compound, space group, system, method, remark, calculated band gap Eg [eV], observed
vacancy-ordered double perovskite Rb2SnBr6, Fm-3m, on the r2SCAN+rVV10 structure, PBEsol with ACBN0's U's, -, 2.15, -
aragonite-type PbCO3, -, -, HSEsol, -, 4.55, band gap 4.4 eV
Mo2S3, P21/m, -, r2SCANh, -, 0.00, -
Hg7InS6Cl5, P-1, geometry from r2SCAN plus rVV10 nonlocal correlation, B3LYP, it relaxed far from the starting structure, 2.78, Hg7InS6Cl5 (triclinic): band gap 2.54 eV
orthorhombic SiSe2, Ibam, -, HSE, -, 3.31, SiSe2 (phase not stated): band gap 2.4 eV
rock salt KCl, -, -, GGA-PBEsol, -, 5.10, "band gap 8.5 eV (rock-salt, approximate)"
La4FeSb2S10, Pbcm, -, BLYP, -, 0.06, La4FeSb2S10 (phase not stated): optical gap 1.0 eV
SnGeS3, P21/c, geometry from r2SCAN plus rVV10 nonlocal correlation, PBE0, -, 2.83, band gap 2.23 eV
Bi2ZnB2O7, Pba2, -, HSEsol, -, 3.62, Bi2ZnB2O7 (phase not stated): band gap 3.03 eV
Tl2SnS3, C2/m, -, HSE06+D3, -, 1.33, band gap 1.44 eV (monoclinic)
Na2MnGe2Se6, I4/mcm, -, PBE+D3, D3 may have made this false, 0.96, "optical gap 1.93 eV (an indirect gap, at an unstated temperature, by UV-vis-NIR spectroscopy)"
Sr-åkermanite (Sr2MgSi2O7), -, -, MS2, -, 4.90, "optical gap 7.0 eV (roughly, between 10 K and room temperature, from the excitation spectra of Eu²⁺)"